At the DFT (LDA) level, the (11-20) surface of Ni2AuInBi in P3m1 (8.7 Å film) (remark: doubtful: it includes the strain energy of another functional's geometry) shows a surface energy of 1.3 J/m2. According to vdW-DF, a (112̄0) slab of IGZO (InGaZnO₄) in R3m, no. 160 (8.3 Å thick film) has an electron affinity of 4.7 eV. At the DFT-r2SCAN level, cubic Laves phase lanthanum dialuminide in Fd3̄m, no. 227 shows a theoretical band gap of 0.0 eV. When it is measured, the band gap is 0 eV (a metal, no gap). According to DFT-r2SCAN, a neutral aluminum antisite on the rhodium site (Al(Rh)) in intermetallic Rh₃Al in P6₃/mmc, no. 194 (24-atom host supercell, Rh-rich regime) has a defect formation energy of 0.7 eV. At the PBE+D3(BJ) level, an ultrathin sheet of Bi₂Sb₂SeTe₅ in C2/m, no. 12 (1L) shows an ionization energy of 5.1 eV. According to GFN1-xTB (tight binding), As₆B₅Ga in Cm, no. 8 has a theoretical widest gap near the Fermi level of 0.814 eV and a theoretical gap between filled and empty levels of 0.814 eV. At the optB88-vdW level, intermetallic MnFe₃(010) in Cmmm, no. 65 (3.9 Å thick film) (remark: doubtful) shows a theoretical band gap of 0.0 eV. According to rSCAN, Ta substituting for Lu in LuGa3 in Pm-3m (25% Ta) (remark: doubtful: the k-mesh, or the interpolation on it, may be too coarse) has a density of states within about 0.4 eV of the Fermi level of 0.313 states/eV per atom. At the DFT (LDA) level, antimony at the sulfur position (Sb(S)) (next to 3 Sn) in molybdenum tin sulfide MoSn₃S₈ in R3̄m, no. 166 (substitution level 1/16) (remark: doubtful: it includes the strain energy of another functional's geometry) shows a substitution energy of 0.2 eV. According to DFT-PBEsol, an ultrathin sheet of ClHf₂PSSe (remark: doubtful) has an ionization energy of 5.4 eV. At the HSE06@PBE level, Ga3AlN4 in P3m1 shows a theoretical widest gap near the Fermi level of 3.685 eV and a theoretical gap between filled and empty levels of 3.685 eV. In the lab, Ga3AlN4 (alloy, P63mc) shows a band gap of 3.95 eV (film, 106 nm, 300 K, spectroscopic ellipsometry). At the LAK level, S substituting for N (next to 3 Cr and 3 W) in W2MoCrN4 in P-3m1 (1 in 16) (remark: doubtful) shows a density of states within about 0.4 eV of the Fermi level of 0.451 states/eV per atom. At the DFT-r2SCAN level, a (110) slab of zirconium titanate (ZrTiO₄) in C2/m, no. 12 (3.7 Å thick film) shows a surface energy of 0.7 J/m2. At the DFT-r2SCAN level, copper at the cadmium position (Cu(Cd)) in cadmium mercury fluoride Cd₂HgF₆ in P3̄m1, no. 164 (substitution level 1/8) shows a substitution energy of 2.7 eV. According to DFT-PBEsol, the magnesium zinc oxide MgZn₅O₆ in P31m, no. 157 (remark: without LO-TO splitting) has a top optical phonon of 537 cm-1. According to DFT-PBEsol, the magnesium scandium gallium oxide MgScGaO₄ in R3m, no. 160 has a static permittivity of 15.